DFT results

- cobalt monoboride in Pnma: DFT-r2SCAN rigidity modulus 164 GPa, Young's modulus E 422 GPa
- fluorite-type PtGa2 in Fm-3m: DFT-r2SCAN rigidity modulus 23 GPa, Young's modulus E 66 GPa
- LiMnN in P4/nmm: DFT-r2SCAN rigidity modulus 48 GPa, Young's modulus E 124 GPa
- Th3Ga2S2 in R-3m: DFT-r2SCAN rigidity modulus 54 GPa, Young's modulus E 139 GPa
- phosphorus pentasulfide in R3c: r2SCAN+rVV10 rigidity modulus 4 GPa, Young's modulus E 10 GPa
- V6CSb2Te2 in R-3m: DFT-PBEsol rigidity modulus 60 GPa, Young's modulus E 156 GPa
- Cs3TlI4 in R-3m: DFT-r2SCAN rigidity modulus 5 GPa, Young's modulus E 12 GPa
- Co3Cu5 in R-3m: DFT-r2SCAN rigidity modulus 71 GPa, Young's modulus E 188 GPa
- HfPtGe in Pnma: r2SCAN+D4 rigidity modulus 89 GPa, Young's modulus E 232 GPa
- Sc2FeRh4AlB2 in Pmc21: DFT-r2SCAN rigidity modulus 98 GPa, Young's modulus E 250 GPa
- Bi2SbSe3 in P-3m1: r2SCAN+D4 rigidity modulus 19 GPa, Young's modulus E 47 GPa
- Fe4Co3Ni in P2/m: DFT-r2SCAN rigidity modulus 101 GPa, Young's modulus E 259 GPa
- CdCr2Te4 in Fd-3m: r2SCAN+rVV10 rigidity modulus 23 GPa, Young's modulus E 60 GPa
- Rb2HgP in R-3m: r2SCAN+rVV10 rigidity modulus 7 GPa, Young's modulus E 20 GPa
- HgMnGeO4 in Pnma: r2SCAN+U+rVV10 rigidity modulus 43.3 GPa, Young's modulus E 117 GPa
- Pb3Sn2GeTe6 in P-3m1: r2SCAN+rVV10 rigidity modulus 31.4 GPa, Young's modulus E 77 GPa
- WBO4 in I41/amd: DFT-r2SCAN rigidity modulus 126 GPa, Young's modulus E 328 GPa
- NbCo in Pm-3m: DFT-r2SCAN rigidity modulus 83.1 GPa, Young's modulus E 219 GPa
- MgFeAs in P4/nmm: DFT-PBEsol rigidity modulus 54 GPa, Young's modulus E 140 GPa
- Y2CuFeO5 in Pnma: r2SCAN+U rigidity modulus 44 GPa, Young's modulus E 118 GPa
- SbAsTe2Se in R3m: r2SCAN+rVV10 rigidity modulus 21 GPa, Young's modulus E 52 GPa
- Cs2IF in P4/nmm: DFT-r2SCAN rigidity modulus 5 GPa, Young's modulus E 13 GPa
- zirconium titanate in C2/c: DFT-r2SCAN rigidity modulus 94 GPa, Young's modulus E 247 GPa; vs experimental value: ZrTiO4 (alloy, Pbcn): Young's modulus = 161 GPa (impulse excitation on ceramics of several porosities)
- V3WN4 in P-6m2: DFT-r2SCAN rigidity modulus 273 GPa, Young's modulus E 656 GPa